monoclinic PtCoNd$_2$O$_6$ (P2$_1$/c) by Boltzmann equation in r2SCAN+U (remark: without scattering by spins) -> κ$_L$,max/κ$_L$,min at 300 K from the r²SCAN+U phonon BTE 1.23, r2SCAN+U BTE phonon thermal conductivity κ$_{ph}$ in the direction of poorest heat conduction at 300 K 5.09 W/mK, orientation-averaged phonon thermal conductivity at T = 300 K from r²SCAN+U Boltzmann transport calculations 5.53 W/mK, κ$_l$,avg at T = 300 K and grain size d = 50 nm from r²SCAN+U 3.0 W/mK
IrVO5 (C2/c) by r2SCAN+DMFT at 600 K with no U on the anions -> PM-state gap in the DMFT optical-response calculation 0.0 eV
CuCrO2 (P63/mmc) by r2SCAN+U -> ΔE$_f$ -1.76 eV per atom [experimental value: CuCrO2 (delafossite 3R, R-3m): formation enthalpy = -670.8 kJ/mol (powder, 298 K, third-law analysis of literature emf data with measured heat capacity)]
B2 CdLa by r²SCAN -> maximum atomic magnetic moment μ$_{max}$ 0.20 μB, volume magnetization μ$_{0M}$ 0.09 T, Fermi-level spin polarization magnitude 33 %, energy of the lowest non-ferromagnetic order relative to the ferromagnetic state 14 meV per magnetic atom
hexagonal Bi$_3$Ba$_5$ (P6$_3$/mcm), (10$\bar{1}$2) surface plane by r2SCAN+rVV10 -> specific surface energy 0.56 J/m2
orthorhombic AlSr$_3$P$_3$ (Cmce), temperature: 300 by Boltzmann equation in PET-MAD, on a structure that the potential relaxed and DFT didn't -> average lattice thermal conductivity at 300 K from the Boltzmann transport equation with a machine-learned potential 2.14 W/mK, κ$_L$,avg (300 K, isotopically pure, BTE, MLIP) 2.14 W/mK, mean frequency-normalised phonon linewidth at 300 K from MLIP-based Boltzmann transport 2.48 %, ratio of coherences' conductivity κ$_C$ to total lattice thermal conductivity at 300 K (Boltzmann equation, machine-learned force field) 10.38 %, fractional four-phonon scattering rate Γ$_4$/Γ$_{tot}$ of heat-carrying phonons at 300 K from the Boltzmann transport equation (BTE) using an ML interatomic potential 6.1 %, MFP below which phonons contribute 50% of κ$_{lat}$ at 300 K (ML potential, BTE) 40.7 nm
monoclinic Ga$_7$Au$_4$Sc$_3$ (C2/m) by r²SCAN -> total magnetic moment per atom 0.00 μB/atom
Sc6As5S (C2/m) by r²SCAN -> ΔE$_f$ -1.71 eV per atom
Na2CuP (Cmcm) by HSE06 -> theoretical minimum direct energy gap 1.49 eV
hexagonal SrAs$_2$O$_6$ (P6$_3$/mcm) by r²SCAN -> LTC in the direction of easiest heat flow at 300 K from the phonon Boltzmann equation at the r2SCAN level 18.85 W/mK
trigonal V$_2$TiC$_3$ (P$\bar{3}$m1), spin-orbit: if heavy by r²SCAN -> phonon-limited resistivity at 300 K along the most conductive direction (r2SCAN, with any spin-orbit correction) 47.52 μΩ cm, maximum-to-minimum directional resistivity ratio from r2SCAN with any spin-orbit coupling correction 1.10, phonon contribution to the resistivity at 77 K from Ziman's formula with the r2SCAN functional and any spin-orbit coupling (SOC) correction 4.21 μΩ cm, (1/ρ)(dρ/dT) of the phonon-limited resistivity at 300 K in r2SCAN with any SOC correction 0.431 % per K, Drude relaxation time at 300 K (r2SCAN, with any spin-orbit correction) 5.5 fs, r2SCAN plasma energy including any spin-orbit correction 4.25 eV
trigonal BaCu$_2$SnS$_4$ (CBTS) (P3$_1$21) by r2SCAN0 -> theoretical minimum direct energy gap 2.77 eV, volumetric mass density 4.58 g/cm³, E$_{compound}$ − E$_{competing}$ phases -42 meV atom⁻¹ [experimental value: band gap = 1.96 eV (powder); BaCu2SnS4 (trigonal, P31): density = 4.574 g/cm³ (single crystal, calculated from X-ray cell)]
orthorhombic PbTlPS$_4$ (Pnma) by r2SCAN+rVV10 -> total magnetic moment per atom 0.00 μB/atom
monoclinic Mo$_2$Ti$_2$C$_3$ (C2/m) by r2SCAN with the coupling to phonons -> Sommerfeld constant from r2SCAN with any spin-orbit coupling correction included 7.62 mJ/(mol K²)
tetragonal TiNa$_2$Rb$_2$O$_4$ (I$\bar{4}$2m) by r²SCAN -> volumetric mass density 2.88 g/cm³, E$_{compound}$ − E$_{competing}$ phases 47 meV atom⁻¹, cohesive energy (E$_{coh}$) 4.42 eV per atom
α-SrSiO3 (C2/c), (11-1) surface by r²SCAN -> specific surface energy 0.84 J/m2
tetragonal AgGaTe$_2$ (silver gallium telluride) (I$\bar{4}$2d) by r2SCAN with the gap of HSE06, with independent particles -> film extinction coefficient at 532 nm 0.89, n (film, λ = 532 nm) 4.00
triclinic MoSb$_2$O$_6$ (P$\bar{1}$) by r2SCAN+rVV10 -> ΔE$_f$ -1.77 eV per atom
CdBeS2 (Pna21), (010) surface by r²SCAN -> IP 6.53 eV
MnPt2Se6 (P-31m), (0001) surface by r²SCAN -> specific surface energy 0.04 J/m2
orthorhombic Zn$_2$HgSeS$_2$ (Cmc2$_1$) by r²SCAN -> electronic contribution to the dielectric constant from r2SCAN 6.69
monoclinic Hg$_2$MgTe$_3$ (Cc) by r2SCANh -> ΔE$_f$ -0.52 eV per atom
orthorhombic Al$_6$Sr$_2$O$_{11}$ (Pnnm) by PBE0 -> electronic contribution to the dielectric constant 2.82, lowest zone-centre optical mode frequency 50 cm⁻¹, wavenumber of the highest vibrational mode at the Brillouin zone center with TO–LO splitting 968 cm⁻¹
Zn2Ge2AsP3 (C2) by AMSET without the carriers' screening of phonons (r2SCAN's bands fitted to HSE06's, with spin-orbit coupling) -> Seebeck coefficient calculated with AMSET at 900 K and a hole concentration of 10¹⁹ cm⁻³ 462 μV K⁻¹, polar optical phonon scattering rate of holes in the pure crystal at 900 K 40.6 per ps, relative contribution of polar optical phonons to hole scattering in the pure crystal at 900 K 84 %, AMSET electrical conductivity at 900 K for a hole concentration of 10¹⁹ cm⁻³ 85 S/cm
tetragonal Pt$_8$La$_2$As (P4/mmm) by r²SCAN -> total magnetic moment per atom 0.00 μB/atom
FO3ScTe (Pnna) by HSE06 -> theoretical band gap 4.59 eV
tetragonal GaCd$_2$CuTe$_4$ (I$\bar{4}$2m) by HSE06 -> volume per atom 31.4 Å³ per atom
La3SbN2 (Pmmn) by r²SCAN -> lattice thermal conductivity κ$_a$ at 300 K from r2SCAN BTE calculations 3.73 W/mK, κ$_L$ along b at 300 K (r2SCAN, phonon BTE) 3.10 W/mK, c-axis κ$_{lat}$ at 300 K from first-principles Boltzmann transport (r²SCAN) 3.01 W/mK, phonon mean free path at which the normalized cumulative κ$_L$ reaches 0.5 (BTE with r2SCAN, T = 300 K) 13.2 nm, κ$_L$ (avg., isotopically pure, 300 K, r2SCAN-BTE) 3.28 W/mK, proportion of heat-carrying phonon scattering due to four-phonon interactions in an r2SCAN BTE calculation at 300 K 7.9 %
cubic NiFe$_7$ (Im$\bar{3}$m) by r²SCAN -> energy width of the hyperbolic regime 0.00 eV, C* value in CIELAB colour space 4, CIE L* 79, CIE a* 0.00, colour coordinate b* 4, minimum plasma frequency over polarization directions 5.92 eV
orthorhombic GaCdSbTe (Pmn2$_1$) by r2SCAN+rVV10 -> bulk modulus B$_0$ 48 GPa
NaCl-type dysprosium monoselenide by r²SCAN -> bulk modulus B$_0$ 89 GPa
orthorhombic ordered Mg$_{0.4}$Cd$_{0.6}$Se (Cmc2$_1$), (110) surface plane by r²SCAN -> specific surface energy 0.40 J/m2